DFT results

rock-salt CoO; B3LYP; unit-cell edge length a: 4.295 Å [expt.: a = 4.26 Å (rock-salt)]
CsErZnTe<sub>3</sub> [Cmcm, No. 63]; PBEsol; unit-cell edge length a: 4.329 Å; b-axis lattice constant: 16.776 Å; unit-cell parameter c: 11.425 Å [expt.: a = 4.36, b = 16.706, c = 11.534 Å (153 K, diffraction, on the paper's own axes)]
Ba2SmInTe5 [Cmc21]; r2SCAN; volume: 38 Å3/atom [expt.: volume 35.76 Å³/atom (153 K, diffraction)]
galenobismutite (PbBi<sub>2</sub>S<sub>4</sub>); rev-vdW-DF2; unit-cell edge length a: 11.750 Å; b-axis lattice constant: 4.093 Å; unit-cell parameter c: 14.596 Å [expt.: a = 11.742, b = 4.081, c = 14.522 Å (diffraction, on the paper's own axes)]
Bi<sub>4</sub>Si<sub>3</sub>O<sub>12</sub> [I-43d, No. 220]; RPBE; static relative permittivity: 16 [expt.: static permittivity 13.7 (eulytite, single crystal, 298 K)]
MgAl<sub>2</sub>O<sub>4</sub> spinel [Fd-3m, No. 227]; B3LYP; T<sub>Debye</sub>: 864 K [expt.: Debye temperature 861.4 K (spinel, single crystal, 298 K, from elastic constants, Hill average from single-crystal elastic constants)]
K2Mn(SO4)2·2H2O [P-1], on the r2SCAN+U structure; r2SCAN+U with independent particles and HSE06's gap, where absorption reaches 1 per μm (remark: by direct transitions alone, 0.83 eV above the indirect gap); calculated optical band gap: 6.73 eV
SrBi<sub>2</sub>O<sub>6</sub> [P-31m, No. 162], single point on the r2SCAN geometry; G₀W₀@r2SCAN, plus r2SCAN's shift by spin-orbit coupling; calculated bandgap energy: 3.1 eV [expt.: optical gap 1.93 eV (diffuse reflectance)]
Cs2TlAgBr6 [No. 225]; vdW-DF3-opt2; volume: 34 Å3/atom
chalcopyrite ZnGeAs2 [I-42d]; BEEF-vdW; G (polycrystalline average): 36.0 GPa; Young's modulus (isotropic average): 88.7 GPa; aggregate Poisson's ratio: 0.233; elastic constant C<sub>11</sub>: 88.7 GPa; elastic constant C<sub>12</sub>: 38.4 GPa; elastic constant C<sub>13</sub>: 39.0 GPa
Ti<sub>2</sub>Ag [I4/mmm, No. 139]; PBE+D3; formation energy per atom: -0.1 eV per atom [expt.: formation enthalpy -6.901 kJ/mol (powder, direct synthesis calorimetry)]
NbFeSb [F-43m, No. 216]; r2SCANh; G (polycrystalline average): 93.5 GPa; Young's modulus (isotropic average): 241 GPa; aggregate Poisson's ratio: 0.287; elastic constant C<sub>11</sub>: 363 GPa; elastic constant C<sub>12</sub>: 101 GPa; elastic constant C<sub>13</sub>: 101 GPa